tetragonal RhPt in P4/mmm, #123, -0.8% biaxial strain in the (110) plane
functional: PBEsol
volume: 14.1 Å³/atom

rhombohedral ZrWTi2C4 in R-3m, #166, +1.5% biaxial strain in the (0001) plane
functional: PBEsol
volume: 10.9 Å³/atom

trigonal Sc2AlN3 in P-3m1, #164
functional: PBEsol
volume: 10.2 Å³/atom

hexagonal PtSi in P6_3/mmc, #194
functional: revTPSS
volume: 15.6 Å³/atom
experiment: PtSi (Pnma): volume 14.95 Å³/atom (diffraction)

příbramite (CuSbSe2), +3% biaxial strain in the (001) plane
functional: r2SCAN
volume: 24.7 Å³/atom

monoclinic Pt4Zn3Ge3 in P2/m, #10
functional: PBE
volume: 17.0 Å³/atom

monoclinic TiNbGe2Si2 in C2, #5
functional: PET-OMAD-S (machine-learned potential)
volume: 14.9 Å³/atom

Lu2Ge2O5 in P-3m1, at 4.5 GPa
functional: PBE
remark: doubtful
volume: 13.6 Å³/atom

monoclinic HfZrTiN3 in C2/m, #12, -0.5% biaxial strain in the (001) plane
functional: PBEsol
volume: 10.8 Å³/atom

PtNiSi2 in Pmn21, -1.6% biaxial strain in the (001) plane
functional: LDA
volume: 13.1 Å³/atom

rhombohedral Cs2ZrBr3I3 in R3m, #160
functional: PBEsol
volume: 39.3 Å³/atom

tetragonal ordered Sn0.5Ge0.5C7 in P-4m2, #115
functional: MACE-MPA-0 (machine-learned potential)
volume: 7.4 Å³/atom